Computed values

r2SCAN+rVV10 run on monoclinic ordered Mg0.25Zn0.75O in Cm finished: volume = 11.7 Å³/atom
r²SCAN run on tetragonal Pt9In2Pb in P4/mmm finished: volume = 16.5 Å³/atom
r2SCAN+rVV10 run on NaP in P212121 finished: volume = 20.7 Å³/atom; vs lab value: volume 21.60 Å³/atom (diffraction)
r²SCAN run on La6CoSn2 in Amm2 finished: volume = 31.4 Å³/atom
r²SCAN run on orthorhombic Mn2Pt5Ga in Cmmm finished: volume = 14.9 Å³/atom
r2SCAN+U run on tetragonal ordered Ba0.5Ca0.5CuO2 in P4/mmm finished: volume = 13.3 Å³/atom
r2SCAN+U+rVV10 run on hexagonal lithium peroxide finished: volume = 7.9 Å³/atom; vs lab value: volume 8.47 Å³/atom (diffraction)
r2SCAN+U run on monoclinic GaCrO3 in C2/c finished: volume = 10.5 Å³/atom
HSE06 run on monoclinic Sr4Nb2O9 in P21/c finished: volume = 14.4 Å³/atom
r²SCAN run on tetragonal LaSnO in P4/nmm finished: volume = 23.6 Å³/atom
r²SCAN run on tetragonal Ag2ZnGeTe4 in I-4 finished: volume = 30.5 Å³/atom
r2SCAN+rVV10 run on tetragonal RbLiHgTe2 in I-4m2 finished: volume = 31.6 Å³/atom
r²SCAN run on orthorhombic ScNiP in Pnma finished: volume = 13.8 Å³/atom
r²SCAN run on orthorhombic Ca12MgAg5 in Immm finished: volume = 32.1 Å³/atom
r²SCAN run on monoclinic Sc4TiN5 in C2/m finished: volume = 10.9 Å³/atom
HSE06 run on NaGaTe2 in I4/mcm finished: volume = 29.0 Å³/atom
r²SCAN run on monoclinic RuIr2Te6 in C2/m finished: volume = 24.0 Å³/atom
r²SCAN run on cubic Fe3Co4Al in Im-3m finished: volume = 11.4 Å³/atom
r²SCAN run on W2B in I4/mcm finished: volume = 12.3 Å³/atom; vs lab value: volume 12.26 Å³/atom (diffraction)
r²SCAN run on Sr6YSc(BO3)6 in R-3 finished: volume = 12.6 Å³/atom; vs lab value: volume 12.62 Å³/atom (diffraction)
r2SCANh run on CuAu-ordered GaAlAs2 in P-4m2 finished: volume = 22.7 Å³/atom
r2SCAN+rVV10 run on monoclinic SbAsSe3 in P21/c finished: volume = 27.6 Å³/atom
r²SCAN run on orthorhombic Nb3B4 in Immm finished: volume = 10.5 Å³/atom; vs lab value: volume 10.97 Å³/atom (diffraction)
r²SCAN run on tetragonal PrAgSb2 in P4/nmm finished: volume = 26.2 Å³/atom